First-principles data

Q: What does DFT-LDA give for calcium cyanamide (CaCN2) (No. 12)?
A: The computed band gap is 3.45 eV.

Q: What does r2SCAN meta-GGA give for L12 trinickel silicide (under uniaxial strain of +1.6% in the [111] direction)?
A: The computed band gap is 0.00 eV.
Measurements on unstrained Ni3Si (Pm-3m) find a band gap of 0 eV (metallic, no gap).

Task: estimate the GW (G0W0 from PBEsol) result for cubic potassium calcium fluoride.
Answer: computed band gap 10.02 eV
When KCaF3 (Pnma) is measured, the band gap is 10.86 eV.

Task: estimate the GW (G0W0 from PBE) result for CaMgS2 (No. 123).
Answer: computed band gap 3.48 eV

Q: What does DFT (PBE) give for rock-salt strontium sulphide (No. 225)?
A: The computed band gap is 2.50 eV.
Measurements on it find a band gap of 4.1 eV.

Task: estimate the DFT-LDA result for TaAl5 (No. 182).
Answer: computed band gap 0.00 eV

Task: estimate the r2SCAN meta-GGA result for AlBN2 (No. 115) (+3% [001]/[100] shear strain).
Answer: computed band gap 3.19 eV

Task: estimate the HSE06 hybrid DFT result for rock-salt MgSe (Fm-3m).
Answer: computed band gap 2.65 eV
In experiments on MgSe (zincblende, F-43m), the band gap is 4.0 eV.

Q: What does PBE0@PBE give for hexagonal lanthanum(III) oxide (pressurized to 10 GPa)?
A: The computed band gap is 6.35 eV.
When La2O3 (P-3m1) at ambient pressure is measured, the band gap is 5.5 eV.

Q: What does SCC-DFTB (tight binding) give for elemental silver (Ag) (-0.75% (001) biaxial strain)?
A: The computed band gap is 0.00 eV.
Measurements on unstrained Ag (Fm-3m) find a band gap of 0 eV (a metal, no gap).

Q: What does DFT-LDA give for AlAg (P4/nmm)?
A: The computed band gap is 0.00 eV.

Q: What does HSE06@PBE give for zinc-blende beryllium selenide (No. 216)?
A: The computed band gap is 3.44 eV.
Measurements on it find a band gap of 4.3 eV (adamantine, 300 K).

Q: What does GW (G0W0 from PBE) give for AlB2N3 (No. 119) (+1.6% (001) biaxial strain)?
A: The computed band gap is 4.62 eV.

Task: estimate the PBE+SOC result for lead dichloride (PbCl2) (No. 225).
Answer: computed band gap 2.91 eV
When PbCl2 (Pnma) is measured, the band gap is 4.86 eV (probably a direct gap, at an unstated temperature, from optical spectra, on microcrystals embedded in NaCl).

Q: What does HSE06@PBE give for niningerite (magnesium sulphide)?
A: The computed band gap is 3.90 eV.

Q: What does DFT-LDA give for layered LiRhO2?
A: The computed band gap is 1.33 eV.

Task: estimate the AM05 result for CaZn2Sb2 (No. 164) (+2% (0001) biaxial strain).
Answer: computed band gap 0.00 eV
Experimentally, unstrained CaZn2Sb2 (P-3m1) has a band gap of 0.26 eV (polycrystal, thermal gap from the Seebeck maximum).

Q: What does GW (G0W0 from LDA) give for CaS (Fm-3m) (on the lattice of SrS)?
A: The computed band gap is 4.52 eV.
Experiment gives unstrained CaS (Fm-3m) a band gap of 4.41 eV.

Q: What does mBJ give for YScGaN3 (No. 156)?
A: The computed band gap is 1.73 eV.

Task: estimate the MS2 result for hcp Cd (P63/mmc) (at 4 GPa).
Answer: computed band gap 0.00 eV
When Cd (P63/mmc) at ambient pressure is measured, the band gap is 0 eV (a metal, no gap).

Task: estimate the AM05 result for sinoite (disilicon dinitride oxide) (pressurized to 6 GPa).
Answer: computed band gap 5.60 eV

Q: What does r2SCAN meta-GGA give for rock-salt hafnium mononitride (No. 225) (+1.2% (110) biaxial strain)?
A: The computed band gap is 0.00 eV.
In experiments on unstrained HfN (Fm-3m), the band gap is 0 eV (a metal, no gap).

Q: What does GW (G0W0 from PBE) give for α-lithia (pressurized to 2.5 GPa)?
A: The computed band gap is 7.50 eV.
In the lab, Li2O (Fm-3m) at ambient pressure shows an optical gap of 6.6 eV (optical absorption).

Q: What does DFT (PBEsol) give for Hf2AlNbN4 (No. 119)?
A: The computed band gap is 0.00 eV.